Computed values

Compound; Symmetry; Case; Method; Remark; Result; observed
trigonal Sn₃Pb₃Si₂ (tin lead silicide); P3m1; -; PET-MAD-S 1.6 (machine-learned potential); -; B_0 43 GPa; -
tetragonal Mg₂HgSeTe₂; I-4m2; same cell size and shape as HgCd₂SeTe₂; DFT (PBE); -; "Hill-averaged shear modulus G_H 13.97 GPa; modulus of elasticity (Hill average) 36.19 GPa; elastic tensor component C11 52.77 GPa; elastic tensor component C12 14.11 GPa; elastic tensor component C13 23.29 GPa"; -
cubic Ge₃N₄; I-43d; -; DFT (PBEsol); without LO-TO splitting; top zone-centre optical mode 834 cm^-1; Ge3N4 (Fd-3m): highest zone-centre phonon 856 cm⁻¹ (powder, Raman spectroscopy)
orthorhombic In₂Ba₃O₃S₃; Imm2; -; MACE-MPA-0 (machine-learned potential); -; E_form -1.7 eV/atom; -
trigonal TiSnSe₄ (titanium tin selenide); P3m1; -; PET-MAD-S 1.6+D3(BJ) (machine-learned potential); -; "elastic tensor component C44 7.28 GPa; Poisson's ratio ν_H in the Hill approximation 0.267"; -
tetragonal Sr₂AlNbO₆ (strontium aluminum niobium oxide); P4/mmm; -; DFT (PBEsol); -; E_form -3.1 eV/atom; -
tetragonal YNbO₄ (yttrium niobium oxide); I-4m2; -; DFT (PBEsol); doubtful; effective mass of electrons 0.46 m0; -
orthorhombic Cs₂Li₃CoO₄ (cesium lithium cobalt oxide); Ibam; -; PBE+U; -; highest spin moment of any atom 2.930 μ_B; -
tetragonal Pt₂CdZn intermetallic; P4/mmm; -; DFT (PBEsol); -; V/N 15 Å3/atom; volume 15.22 Å³/atom (diffraction)
GaAgSSe; -; freestanding sheet; DFT (PBE); doubtful; workfunction 5.6 eV; -
hexagonal In₂MgSiO₆; P-6m2; same cell size and shape as MgIn₂GeO₆; DFT (PBE); doubtful: the gap is so narrow that the bands may be inverted; effective mass of electrons 0.17 m0; -
trigonal NiTe₂ (nickel telluride); P-3m1; same cell size and shape as PdTe₂; WC; -; "D(E) averaged from about 0.2 eV below to about 0.2 eV above E_F 0.557 states/eV per atom; average Fermi velocity 5.197 10⁵ m/s"; -
rutile (TiO₂); -; (001)-plane biaxial strain: -0.75%; PET-OMat-S (machine-learned potential); -; "total energy per atom referenced to zero strain 1.207 meV/atom; half-trace of the in-plane stress tensor (compression negative) -2.475 GPa"; -
rhombohedral HgZnSSe; R3m; -2% uniaxial deformation along [11-20]; HSE06@PBE; -; calculated bandgap energy 1.2 eV; -
CsScF4; I-4m2; -; DFT-LDA; -; calculated bandgap energy 6.5 eV; -
orthorhombic FeOF; Pmn2₁; (001)-plane biaxial strain: -3.6%, cell clamped out of plane; DFT (PBEsol); -; magnetic moment per atom 0.0 μB per atom; -
rhombohedral SnPbNCl; R3m; -; PBE+D3(BJ); -; D(E) averaged from about 0.2 eV below to about 0.2 eV above E_F 0.184 states/eV per atom; -
hexagonal BaCuP (barium copper phosphide); P6₃/mmc; at a pressure of 1 GPa; DFT (PBEsol); -; V/N 22 Å3/atom; -
tetragonal Si₂C₃; I-4m2; -; DFT (r2SCAN); -; "cell length a 2.973 angstrom; c 21.31 angstrom; mass density 3.252 g/cm^3; mean nearest-neighbour distance 1.817 angstrom; min. Si–1NN distance 1.853 angstrom; distance from silicon to the furthest atom in its first coordination sphere 1.858 angstrom"; -
antifluorite Li₂S; -; -; DFT (PBE); -; V/N 16 Å3/atom; volume 15.62 Å³/atom (diffraction)
rhombohedral Au₂O₃Cl; R-3m; -; SevenNet-0 (machine-learned potential); without LO-TO splitting; top zone-centre optical mode 512 cm^-1; -
tetragonal SiPb; I-4m2; -; PET-OMat-S (machine-learned potential); -; E_form 0.6 eV/atom; -
orthorhombic Nb₂WTaO₈ (niobium tungsten tantalum oxide); Pmmm; -; DFT (PBE); -; D(E) averaged from about 0.4 eV below to about 0.4 eV above E_F 0.446 states/eV per atom; -
La4AgAuCu2Se8; P2; -1.5% uniaxial strain along [010]; DFT (PBEsol); -; "cell length a 7.594 angstrom; cell length b 6.338 angstrom; c 7.750 angstrom; mass density 7.209 g/cm^3; mean nearest-neighbour distance 2.592 angstrom; min. Cu–1NN distance 2.395 angstrom"; -